{"compound": "Au8S", "space_group": "F-43m", "method": "r²SCAN", "density of states within about 0.2 eV of the Fermi energy [states/eV per atom]": 0.125}
{"compound": "GaAlSb2", "space_group": "P3m1", "method": "GGA-PBEsol", "cell parameter a [Å]": 4.330, "lattice parameter c [Å]": 7.135, "density [g/cm³]": 4.877, "mean nearest-neighbour distance [Å]": 2.656}
{"compound": "SnTeO5", "space_group": "Pnma", "method": "HSE", "theoretical lowest direct bandgap [eV]": 0.809}
{"compound": "RhCo3", "space_group": "P-6m2", "system": "+2.4% [0001] uniaxial strain", "method": "PET-OMat-S (machine-learned potential)", "E_strained − E_unstrained [meV per atom]": 6.491, "uniaxial tensile stress (negative in compression) [GPa]": 7.289}
{"compound": "MnIr3", "space_group": "Cmcm", "system": "+2% equibiaxial strain in (001)", "method": "GGA-PBEsol", "mean atomic volume [Å³ per atom]": 13.7}
{"compound": "β-Si3N4", "space_group": "P63/m", "system": "-1.6% biaxial strain in the (0001) plane", "method": "GGA-PBEsol", "mean atomic volume [Å³ per atom]": 10.2, "lab value": "unstrained Si3N4 (P63/m): volume 10.42 Å³/atom (diffraction)"}
{"compound": "WTe2", "system": "free-standing 2D crystal, uniaxial ΔL/L0 = -0.8% along the in-plane direction orthogonal to a shortest lattice vector", "method": "GGA-PBEsol", "E_strained − E_unstrained [meV per atom]": 0.773, "uniaxial stress (tension positive) [N/m]": -0.795}
{"compound": "Hf2ZrTi2N5", "space_group": "Imm2", "system": "+1.6% biaxial strain in the (100) plane", "method": "PW91", "theoretical bandgap [eV]": 0.00}
{"compound": "WMo", "space_group": "Cmmm", "method": "GGA-PBEsol", "theoretical bandgap [eV]": 0.00}
{"compound": "C15 NaAu2", "system": "at 5 GPa", "method": "GGA-PBE", "remark": "doubtful", "density of states within about 0.2 eV of the Fermi energy [states/eV per atom]": 0.222}
{"compound": "CsCl-type ZrOs", "method": "MACE-MPA-0 (machine-learned potential)", "longitudinal acoustic velocity (polycrystalline average) [km/s]": 5.326, "vt (polycrystal) [km/s]": 2.797, "Debye temperature derived from elastic moduli [K]": 356.7}
{"compound": "Fe2PtNi9", "space_group": "P4/mmm", "method": "MACE-MPA-0 (machine-learned potential)", "E_f [eV per atom]": -0.08}
{"compound": "CaCdCl4", "space_group": "C2/m", "method": "DFT-LDA", "remark": "doubtful", "harmonic mean of the directional hole effective masses [m_e]": 1.450}
{"compound": "CsRbPdHgI6", "space_group": "P4/nmm", "method": "r²SCAN+D3(BJ)-ATM", "remark": "doubtful: it includes the strain energy of another functional's geometry", "ΔE vs. I-4m2 order [meV per atom]": -0.661}
{"compound": "Pb2SnRuO6", "space_group": "P4/mmm", "method": "GGA-PBEsol", "E_f [eV per atom]": -1.21}
{"compound": "W2MoSi6", "space_group": "C222", "system": "biaxially strained by +1.5% in the (001) plane, cell otherwise fixed", "method": "GGA-PBEsol", "E_strained − E_unstrained [meV per atom]": 9.289, "mean in-plane stress (negative in compression) [GPa]": 7.296}
{"compound": "CsPbBrCl2", "space_group": "P4/mmm", "system": "-3% equibiaxial strain in (100)", "method": "r²SCAN", "remark": "doubtful: the result may have an error that comes from the set-up or the analysis", "electron effective mass [m_e]": 0.23}
{"compound": "TaAsCl", "system": "free-standing 2D crystal", "method": "GGA-PBE", "remark": "without LO-TO splitting", "highest phonon wavenumber at q = 0 (without LO–TO splitting) [cm⁻¹]": 301}
{"compound": "TiMoCN", "space_group": "R3m", "method": "TPSS", "remark": "doubtful: it includes the strain energy of another functional's geometry", "E_f [eV per atom]": -0.81}
{"compound": "MoNbSi4", "space_group": "Amm2", "method": "PET-MAD-S 1.6 (machine-learned potential)", "remark": "doubtful: it relaxed to a cell whose proportions differ from the given one's by over 8%", "shear modulus (VRH average) [GPa]": 87.43, "Young's modulus (Voigt–Reuss–Hill average) [GPa]": 223.6}
{"compound": "cubic perovskite CaSnO3", "space_group": "Pm-3m", "method": "GW (G0W0 from LDA)", "theoretical lowest direct bandgap [eV]": 4.619}
{"compound": "Sr2TaO2S2", "space_group": "Imm2", "method": "GGA-PBE", "E_f [eV per atom]": -2.14}
{"compound": "Li7VO6", "space_group": "R3", "method": "GGA-PBEsol", "E_f [eV per atom]": -2.09}
{"compound": "K4LiAlF8", "space_group": "C2/m", "method": "GGA-PBE", "mean atomic volume [Å³ per atom]": 15.4}
{"compound": "Nb3Co2NiSi3", "space_group": "P3m1", "method": "PET-OMat-S (machine-learned potential)", "remark": "without LO-TO splitting", "highest phonon wavenumber at q = 0 (without LO–TO splitting) [cm⁻¹]": 352}
{"compound": "Si2VMo2N5", "space_group": "R3m", "system": "-0.75% uniaxial strain along [0001]", "method": "GGA-PBEsol", "cell parameter a [Å]": 2.759, "lattice parameter c [Å]": 39.55, "density [g/cm³]": 7.050, "mean nearest-neighbour distance [Å]": 1.973, "minimum first-shell distance around V [Å]": 2.046, "maximum distance from V to its first-shell neighbors [Å]": 2.212}
{"compound": "FeCoSi", "space_group": "P-3m1", "system": "-1.2% biaxial strain in the (0001) plane", "method": "GGA-PBE", "remark": "doubtful", "E_strained − E_unstrained [meV per atom]": 4.959}
{"compound": "Hg2SSe", "space_group": "P-4m2", "system": "on the lattice of Cd2SSe", "method": "GGA-PBEsol", "mean nearest-neighbour distance [Å]": 2.560, "mean distance d_avg of the 4 nearest atoms from the Hg site [Å]": 2.582}
{"compound": "KNbO3", "space_group": "Amm2", "system": "+1.5% shear strain between [100] and [010]", "method": "GGA-PBEsol", "E_strained − E_unstrained [meV per atom]": 0.822, "shear stress component [GPa]": 1.365}
{"compound": "GeBiSbSe4", "space_group": "I-4m2", "method": "PET-OMat-S (machine-learned potential)", "softest optical mode frequency at q = 0 (negative if unstable) [cm⁻¹]": -140.3}
{"compound": "LiCuPbN2", "space_group": "P-4m2", "method": "GGA-PBEsol", "remark": "doubtful", "density of states within about 0.2 eV of the Fermi energy [states/eV per atom]": 0.160}
{"compound": "Ga3Al3N4P2", "space_group": "Cm", "method": "GGA-PBEsol", "E_f [eV per atom]": -0.70}